DFT results

When V6O (space group P-31m) is calculated with DFT-HSE06, the DOS within ~0.2 eV of EF is 0.931 states/eV per atom.

When Sc10CoRu (space group P-1) is calculated with MACE-MPA-0 (machine-learned potential), the min. optical phonon freq. at Γ (imag. as negative) is 96.37 cm^-1.

When CuNiLa2 (space group Amm2) ([100], [001] shear strain component = +2.25%) is calculated with DFT-PBEsol, the DOS within ~0.2 eV of EF is 0.991 states/eV per atom, the mean magnitude of the group velocity on the Fermi surface is 2.913 10⁵ m/s, the E_strain is 0.458 meV/atom and the shear stress is 0.311 GPa.

When NiCuLaGe2 (space group I-4m2) is calculated with MACE-MPA-0 (machine-learned potential), the min. optical phonon freq. at Γ (imag. as negative) is 38.88 cm^-1.

When Cu2Sc2Ba3O5S2 (space group I4/mmm) ((110) biaxial strain, ε = -0.5%) is calculated with DFT-r2SCAN, the atomic volume is 17 Å³/atom.

We ran r²SCAN+rVV10 on MnGeO2 (space group Cmc2_1) and found that its average electron effective mass is 0.53 m_0.

We ran DFT-r2SCAN on InNbF3 (space group Pm-3m) (remark: doubtful: a missing or small moment may come from starting with too little spin, or none) and found that its reflectance at 589 nm is 47.69 %, its n at 589 nm is 0.568, its extinction coefficient at 589 nm is 1.372, its n at 193 nm is 1.363 and its extinction coefficient at 193 nm is 0.473.

We ran PET-OMAD-S (machine-learned potential) on wurtzite MgS (space group P63mc) (started as wurtzite) and found that its bulk modulus B0 is 56 GPa. Experiment gives MgS (Fm-3m) a bulk modulus of 78.9 GPa (powder, high-pressure equation of state).

When Hf2FeIr3 (space group Cmmm) is calculated with DFT-PBEsol, the magnetic moment is 0.3 Bohr magnetons per atom.

When Ba3GeS4 (space group P4/mmm) is calculated with WC, the hole effective mass (harmonic mean over directions) is 0.396 m_0.

We ran DFT-PBEsol on BiLa6Se8 (space group Fm-3m) and found that its bulk modulus B0 is 64 GPa.

We ran r²SCAN+rVV10 on Nb2CoCu (space group I4/mmm) and found that its atomic volume is 14 Å³/atom.

When Nb2NiS4Se2 (space group C2/m) is calculated with r²SCAN+D3(BJ), the unit cell dimension a is 12.10 Å, the unit-cell edge length b is 3.312 Å, the c is 9.837 Å, the crystallographic density Dx is 4.988 g cm⁻³, the average nearest-neighbour interatomic distance is 2.342 Å and the conventional unit-cell parameter β is 116.4 °.

We ran PET-OMat-S (machine-learned potential) on Os2PuGe2 (space group I4/mmm) and found that its elastic tensor component C44 is 63.73 GPa, its Voigt-Reuss-Hill Poisson ratio ν_VRH is 0.331, its longitudinal wave speed cL in a polycrystal is 4.011 km s⁻¹, its isotropic aggregate VS is 2.015 km s⁻¹ and its elastic-constant Debye temperature TD is 255.7 K.

When perovskite potassium metatantalate is calculated with HSEsol, the computed energy band gap is 3.4 eV. Measurements on KTaO3 (Pm-3m) find a band gap of 3.5 eV (perovskite, approximate).

We ran r²SCAN-L on AgNb (space group P4/mmm) and found that its atomic volume is 18 Å³/atom.

We ran DFT-PBEsol on In2WOF5 (space group I4mm) (pressurized to 6 GPa) and found that its DOS within ~0.2 eV of EF is 0.589 states/eV per atom.

When AgScSrTe3 (space group C2/m) is calculated with MACE-MPA-0+D3(BJ) (machine-learned potential), the modulus of rigidity (Hill average) is 21.36 GPa, the aggregate Young's modulus Y (VRH) is 54.86 GPa, the relative energy vs. the P21/m polymorph is 64.74 meV/atom, the Voigt-Reuss-Hill Poisson ratio ν_VRH is 0.284, the longitudinal wave speed cL in a polycrystal is 3.443 km s⁻¹ and the isotropic aggregate VS is 1.891 km s⁻¹.

When TaSn2AlO6 (space group Fm-3m) is calculated with DFT-HSE06, the computed minimum direct energy gap is 2.782 eV and the median energy of optical excitations is 6.335 eV.

We ran DFT-r2SCAN on ZnCu2Pt2 (space group R-3m) and found that its atomic volume is 14 Å³/atom.

When La2GaTe (space group R-3m) is calculated with AM05, the DOS within ~0.2 eV of EF is 0.664 states/eV per atom, the mean magnitude of the group velocity on the Fermi surface is 3.467 10⁵ m/s and the relative energy vs. the Cmcm polymorph is 76.56 meV/atom.

We ran MS-PBEl on In4NPAs2 (space group P3m1) (remark: doubtful: it includes the strain energy of another functional's geometry) and found that its ΔHf is 0.0 eV atom⁻¹.

When Ga6Ni2Co3Rh (space group I4/mmm) ((110) biaxial strain, ε = +3%) is calculated with optPBE-vdW, the magnetic moment is 0.1 Bohr magnetons per atom.

When TiAl2MnO6 (space group R3) ((0001) biaxial strain, ε = +1%) is calculated with r²SCAN+rVV10 (remark: not the ground state), the atomic volume is 10 Å³/atom.